Zn2SnGeO6 (R3, #146), (0001) biaxial strain, ε = -2% by PET-OMAD-S (machine-learned potential) → strain-induced change in total energy 10.29 meV per atom, ⟨σ_∥⟩ (tension positive) -7.807 GPa
CuS (P42/mmc) by PBEsol → volume per atom 17.4 Å3/atom; vs observed: CuS (P63/mmc): volume 16.82 Å³/atom (55 K, diffraction)
Pt2In3Al (Cmmm, #65), (001) biaxial strain, ε = -1.5% by PBEsol → N(E) within ~0.4 eV of E_F 0.383 states/eV per atom, ⟨σ_∥⟩ (tension positive) -2.407 GPa
SrMg2N2 (P4mm, #99) by LDA (remark: doubtful) → reciprocal of the direction-averaged inverse hole effective mass 1.154 m_0
strontium titanium trioxide (SrTiO3) (Amm2, #38) by PBEsol → heat of formation -3.24 eV atom⁻¹; vs observed: SrTiO3 (cubic, Pm-3m): formation enthalpy -1670.7 kJ/mol (298 K)
MoSe2, sheet by PBE (remark: without LO-TO splitting) → highest Γ-point phonon frequency 343 cm^-1
Zr3Mo3GaSn (R3, #146) by PBEsol → N(E) within ~0.2 eV of E_F 1.119 states/eV per atom
Sr2Zr2P3Cl3 (Amm2, #38) by PET-OMAD-S (machine-learned potential) → volume per atom 23.8 Å3/atom
elemental sulfur (S) (P3_121, #152) by LDA (remark: doubtful: it relaxed to a cell whose proportions differ from the given one's by over 8%) → single-crystal elastic constant C44 27.33 GPa, ν (Hill average) 0.272; vs observed: S (amorphous, glassy): Poisson's ratio 0.379 (273 K)
TlAlSb2 (P-4m2, #115), lattice parameters set to InAlSb2 values by PBE (remark: without LO-TO splitting) → highest Γ-point phonon frequency 298 cm^-1
aluminum orthoarsenate (AlAsO4) (I-4, #82), uniaxial strain ε = -3% along [001] by GW (G₀W₀@PBE) → computed direct band gap 7.720 eV
Cs3BiSbBr9 (P3m1), +2.25% shear strain between [11-20] and [1-100] by AM05 → electron band mass 0.37 m_0
HfSn2GeO8 (Pm) by SevenNet-l3i5 (machine-learned potential) (remark: without LO-TO splitting) → highest Γ-point phonon frequency 754 cm^-1
WN2 (P63/mmc), -2.4% uniaxial strain along [0001] by PBE → cell length a 2.954 angstrom, c-axis lattice parameter 7.608 angstrom, density 12.23 g/cc, mean nearest-neighbour (NN) spacing 1.622 angstrom, shortest bond length from W to its first coordination sphere 2.090 angstrom, largest W–ligand distance in the first coordination shell 2.090 angstrom; vs observed: unstrained WN2 (phase not stated): density 7.7 g/cm³ (298 K)
InNO4 (P3221), -3% uniaxial strain along [11-20] by PBE (remark: doubtful) → reciprocal of the direction-averaged inverse hole effective mass 6.914 m_0
Sc2InAl2N5 (I4/mmm), -2% uniaxial strain along [001] by PBEsol → strain averaged over the two transverse directions 0.561 %
CuSnO2 (P4mm, #99) by r2SCAN+D3(BJ) (remark: doubtful: it relaxed to a cell whose proportions differ from the given one's by over 8%) → heat of formation -0.90 eV atom⁻¹
Pt4SiGe3 (Pm), -2.4% biaxial strain in the (001) plane by PBE → cell length a 5.404 angstrom, unit-cell parameter b 3.685 angstrom, c-axis lattice parameter 7.387 angstrom, density 11.69 g/cc, mean nearest-neighbour (NN) spacing 2.454 angstrom, shortest bond length from Si to its first coordination sphere 2.377 angstrom
LiBiO3 (R-3c), at 8 GPa by PBE → computed energy band gap 0.88 eV; vs observed: LiBiO3 (Pccn) at ambient pressure: optical gap 1.8 eV (diffuse reflectance)
BaSnO3 (R-3c) by rigid-ion Morse (force field) → structural energy difference relative to the Imma form 0.00 meV per atom
HfTa2NbN4 (P2/m) by PW91 → heat of formation -1.36 eV atom⁻¹
Ga5AlP6 (R3, #146) by PBE → volume per atom 20.9 Å3/atom
GaAl5As6 (Pmm2, #25) by PBE → largest As–ligand distance in the first coordination shell 2.492 angstrom
InGaPAs (P-4m2), +0.75% biaxial strain in the (001) plane by GFN1-xTB (tight binding) → minimum optical phonon frequency ω_min at the Γ point (imaginary modes negative) 33.11 cm^-1